{"formula": "Pb3S2Se", "sg": "I4/mmm", "case": "(110) surface, 6.1 Å film", "xc": "DFT-PBEsol", "EA [eV]": 3.14}
{"formula": "TiGeSi (001)", "sg": "C2/c, No. 15", "case": "t_film = 10.9 Å", "xc": "PET-OMat-S (machine-learned potential)", "E_surf [J/m2]": 1.47}
{"formula": "WMoS2Se2", "sg": "P3m1, No. 156", "case": "neutral W vacancy defect, 24-site supercell, all Δμ = 0 relative to the elemental phases", "xc": "PET-OMat-S+D3(BJ) (machine-learned potential)", "E_form [eV]": 4.96}
{"formula": "CoSe", "sg": "P4/nmm, No. 129", "case": "two-dimensional crystal, 2-layer slab", "xc": "PBE+D3(BJ)", "electron work function [eV]": 4.24}
{"formula": "Li2TaNbO6", "sg": "R3, No. 146", "xc": "DFT-r2SCAN", "a [angstrom]": 5.133, "c lattice constant [angstrom]": 13.84}
{"formula": "CeZr3O8", "sg": "Pm-3m, No. 221", "xc": "DFT-PBEsol", "computed band gap [eV]": 2.16}
{"formula": "ordered Mg0.75Cd0.25O", "sg": "P4/mmm, No. 123", "case": "Cl-for-O substitution (site 2 of 3), biaxial ε∥ = -1% on (001), doping level 1/16", "xc": "DFT-PBEsol", "a [angstrom]": 4.352, "c lattice constant [angstrom]": 4.837, "average bond length at the dopant site (6 nearest neighbors) [angstrom]": 2.489, "ΔV/V (per-atom volumes) [%]": 9.146}
{"formula": "Co", "sg": "Fm-3m", "xc": "LAK", "near-Fermi-level density of states (DOS, window half-width ≈ 0.4 eV) [states/eV per atom]": 0.602, "spin polarisation of the electronic states near the Fermi level [%]": -62.14, "largest on-site spin moment [μB]": 1.908, "lab value": "Co (cubic close-packed (fcc), nanocrystalline, Fm-3m): ordered moment = 1.8 μB (film, 21.6 nm, for Co, 300 K, SQUID magnetometry)"}
{"formula": "Cs2NaAlH6", "sg": "Fm-3m, No. 225", "xc": "DFT-PBEsol", "ε(0)": 9.2}
{"formula": "AlB2N2P", "sg": "Cm", "xc": "r2SCAN+D3(BJ)", "computed maximum gap around the Fermi energy [eV]": 0.882, "computed gap between the highest occupied and lowest unoccupied levels [eV]": 0.882}
{"formula": "SnSi3Ge4", "sg": "P3m1", "case": "Ga substituting for Sn, 1 in 4", "xc": "DFT-PBE", "near-Fermi-level density of states (DOS, window half-width ≈ 0.4 eV) [states/eV per atom]": 0.087}
{"formula": "Fe4Co (001)", "sg": "I4/mmm, No. 139", "case": "t_film = 14.1 Å", "xc": "DFT-PBEsol", "average nearest-neighbor distance ⟨dNN⟩ [angstrom]": 2.417, "minimum interatomic distance [angstrom]": 2.415}
{"formula": "WS3", "sg": "P4/ncc, No. 130", "case": "two-dimensional crystal, 1-layer", "xc": "DFT (LDA)", "EA [eV]": 4.80}
{"formula": "PbS", "case": "two-dimensional crystal", "xc": "DFT-PBE", "electron effective mass [m₀]": 0.16}
{"formula": "Dy2TaNbO8", "sg": "P2, No. 3", "xc": "DFT-PBEsol", "mean interatomic distance between niobium and its 6 nearest neighbouring atoms [angstrom]": 2.019}
{"formula": "LaYNb2O8", "sg": "C2, No. 5", "case": "Ti-for-Nb substitution (site 1 of 2), substituted fraction x = 1/4", "xc": "DFT-PBEsol", "a [angstrom]": 7.088, "cell parameter along the b axis [angstrom]": 11.16, "c lattice constant [angstrom]": 5.065, "average bond length at the dopant site (4 nearest neighbors) [angstrom]": 1.866, "ΔV/V (per-atom volumes) [%]": -0.719}
{"formula": "PtPdSi2", "sg": "P4mm, No. 99", "case": "Al-for-Si substitution (next to 4 Pd and 2 Pt), substituted fraction x = 1/16", "xc": "DFT-PBEsol", "remark": "doubtful: it includes the strain energy of another functional's geometry", "substitution energy [eV]": -0.95}
{"formula": "Mo3S4Se2", "sg": "Cm, No. 8", "xc": "PBE+D3(BJ)", "remark": "doubtful", "electron effective mass [m₀]": 0.61}
{"formula": "arsenopyrite FeAsS (010)", "case": "t_film = 5.6 Å", "xc": "DFT-HSE06", "remark": "doubtful", "computed band gap [eV]": 0.80, "lab value": "bulk FeAsS (P21/c): band gap = 0.78 eV"}
{"formula": "ScCo2", "sg": "Fd-3m, No. 227", "case": "Zr-for-Sc substitution, doped with 25% zirconium", "xc": "DFT-PBE", "near-Fermi-level density of states (DOS, window half-width ≈ 0.4 eV) [states/eV per atom]": 1.220, "spin polarisation of the electronic states near the Fermi level [%]": -40.05, "net spin magnetization integrated over the cell [μB]": 6.319, "largest on-site spin moment [μB]": 0.992}
{"formula": "InS", "sg": "R3m, No. 160", "case": "two-dimensional crystal, 4-layer slab", "xc": "PBE+D3(BJ)", "computed lowest direct bandgap [eV]": 1.017, "lab value": "bulk InS (Pnnm): smallest direct gap = 2.44 eV (single crystal, 300 K, optical measurements)"}
{"formula": "Y2PCl3", "sg": "P4/mmm, No. 123", "case": "O-for-P substitution, substituted fraction x = 1/4", "xc": "DFT-PBEsol", "a [angstrom]": 5.479, "c lattice constant [angstrom]": 5.203, "average bond length at the dopant site (4 nearest neighbors) [angstrom]": 2.693, "ΔV/V (per-atom volumes) [%]": -0.250}
{"formula": "zircon-type ZrSiO4", "case": "neutral O vacancy defect, 36-site supercell, all Δμ = 0 relative to the elemental phases", "xc": "DFT (LDA)", "E_form [eV]": 6.19}
{"formula": "AgCuAs2S2 (100)", "sg": "Pmn2_1, No. 31", "case": "t_film = 5.8 Å", "xc": "DFT-r2SCAN", "remark": "doubtful: it includes the strain energy of another functional's geometry", "E_surf [J/m2]": 0.35}
{"formula": "HfNbSiGeO8", "sg": "I-4m2, No. 119", "case": "N-for-O substitution (next to 1 Si), doped with 12.5% nitrogen", "xc": "vdW-DF-C09", "near-Fermi-level density of states (DOS, window half-width ≈ 0.4 eV) [states/eV per atom]": 0.000}
{"formula": "zabuyelite (Li2CO3)", "case": "(001) facet, t_film = 5.6 Å", "xc": "PET-OMAD-S (machine-learned potential)", "E_surf [J/m2]": 0.20}
{"formula": "InAlS3", "sg": "R-3, No. 148", "case": "neutral In vacancy defect, 30-site supercell, all Δμ = 0 relative to the elemental phases", "xc": "MACE-MPA-0 (machine-learned potential)", "E_form [eV]": 3.63}
{"formula": "ordered Ga0.5Al0.5P (11-20)", "sg": "P3m1, No. 156", "case": "t_film = 3.8 Å", "xc": "PBE+D3(BJ)", "remark": "doubtful: it includes the strain energy of another functional's geometry", "E_surf [J/m2]": 0.88}
{"formula": "MgZnSnGeN4", "sg": "P1", "xc": "GLLB-SC", "electron effective mass [m₀]": 0.19}
{"formula": "GaScSb2SeTe5", "sg": "Pm", "xc": "HSEsol", "computed band gap [eV]": 1.14}
{"formula": "ordered Mg0.75Zn0.25O", "sg": "Pmmm, No. 47", "xc": "DFT-PBEsol", "shear modulus (VRH average) [GPa]": 107.3, "aggregate Young's modulus Y (VRH) [GPa]": 264.4}
{"formula": "CoGe (110)", "sg": "Pm-3m, No. 221", "case": "t_film = 8.2 Å", "xc": "DFT-PBEsol", "average nearest-neighbor distance ⟨dNN⟩ [angstrom]": 2.410, "slab thickness between the outermost nuclei [angstrom]": 6.384, "minimum interatomic distance [angstrom]": 2.334}